Calculated properties

* C-type Y$_2$O$_3$: r2SCAN volume 14.9 Å³/atom; vs measured: volume 14.90 Å³/atom (295 K, diffraction)
* AuInSn3 in Cc, -0.5% biaxial strain in the (100) plane: PET-MAD-S 1.6 (machine-learned potential) volume 25.1 Å³/atom
* vanadium tungsten nitride (VW$_2$N$_3$) in R32, (0001) biaxial strain, ε = +2.4%: LDA volume 9.8 Å³/atom
* CdHgSSe in P3m1: PBE+D3(BJ) volume 27.3 Å³/atom
* In2Ga3AlN6 in Cm: PET-MAD-S 1.6 (machine-learned potential) volume 12.5 Å³/atom
* ordered In$_{0.6}$Al$_{0.4}$As in Cm, (100) biaxial strain, ε = -1.5%: PBE volume 26.4 Å³/atom
* scandium indium gallium nitride (Sc$_3$InGa$_2$N$_6$) in P3m1, (0001) biaxial strain, ε = -2.4%: PBEsol volume 10.4 Å³/atom
* ordered Si$_{1.5}$Ge$_{1.5}$N$_4$ in Pm, (001) biaxial strain, ε = +2.4%: PET-OMat-S (machine-learned potential) volume 12.0 Å³/atom